crystal	symmetry	case	method	remark	result	lab value
NiAuIn	Imma	+3% uniaxial strain along [010]	HSE06	-	volume 18.6 Å³/atom	-
Ti8CO	Fm-3m	-	SCAN	-	density of states within about 0.4 eV of the Fermi level 0.990 states/eV per atom; energy of mixing from Ti4O and Ti4C in the Pm-3m structure -24.87 meV/atom	-
Au3GaAlSb5	R3m	-	r2SCAN+SOC	-	calculated band gap 0.00 eV	-
KCoO2	P4/nmm	(001) in-plane biaxial strain of -2%	PBEsol	not the ground state	calculated band gap 0.00 eV	-
CuGaSeTe	I2_12_12_1	(100) in-plane biaxial strain of +2.4%	r2SCAN	-	volume 25.0 Å³/atom	-
Ag3NbSeTe3	R3m	-	HLE17	-	mean electron mass 0.50 m_e	-
KIO3	Pmn2_1	-	r2SCAN	-	lowest optical phonon at the zone centre (negative if imaginary) -72.24 cm⁻¹	-
ScPt2In	P63/mmc	-	r2SCAN+D3(BJ)-ATM	-	density of states within about 0.2 eV of the Fermi level 0.563 states/eV per atom	-
LiAgCaPbBr6	R3	-	r2SCAN	-	mean electronic relative permittivity 3.850; long-wavelength refractive index (mean over directions) 1.962; birefringence (extraordinary less ordinary index) -0.013	-
orthorhombic CaTiO3	Pnma	-	rigid-ion Morse (force field)	-	volume 11.2 Å³/atom	volume = 11.17 Å³/atom (diffraction)
PtRh2Cd	Cmmm	-	MS-PBEl	-	calculated band gap 0.00 eV	-
La2YRh3C6	C2	-	PBEsol	doubtful: it relaxed to a cell whose proportions differ from the given one's by over 8%	density of states within about 0.4 eV of the Fermi level 0.222 states/eV per atom; shear modulus (Hill average) 71.56 GPa; Young's modulus (Hill average) 185.8 GPa; highest zone-centre vibration of the computed cell 1414 cm⁻¹; energy of mixing from YRhC2 and LaRhC2 in the Amm2 structure 15.04 meV/atom; Poisson's ratio (Hill average) 0.298	-